* zirconium nitride in P-62m: PET-OMat-S (machine-learned potential) volume 13.2 Å³ per atom [experiment: ZrN (Fm-3m): volume = 11.99 Å³/atom (diffraction)]
* PtNi2Cu3 in Cm: EAM (force field) volume 11.6 Å³ per atom
* Zr2FeSi2 in P4/mbm: r2SCAN+rVV10 volume 15.8 Å³ per atom
* LaB4C4 in P-6m2: HSE06 volume 12.9 Å³ per atom
* Be2Zn4TeSe5 in Cm: PET-OMAD-S+D3(BJ) (machine-learned potential) volume 20.8 Å³ per atom
* wurtzite ZnS in P63mc: PBEsol volume 19.2 Å³ per atom [experiment: volume = 19.81 Å³/atom (diffraction)]
* Ta2Nb7 in C2/m: PET-OMAD-S (machine-learned potential) volume 17.6 Å³ per atom
* Al2Ga3P5 in Imm2: HSE06 volume 20.5 Å³ per atom
* Zr4N5 in I4/m: PBEsol volume 12.8 Å³ per atom
* Mg4Cd2Y3Ag3 in Imm2: PBEsol volume 21.0 Å³ per atom
* Ba2BiSbO6 in R-3: HSE06 volume 15.6 Å³ per atom [experiment: volume = 15.66 Å³/atom (diffraction)]
* Mn2AuC in R-3m: MACE-MPA-0 (machine-learned potential) volume 12.3 Å³ per atom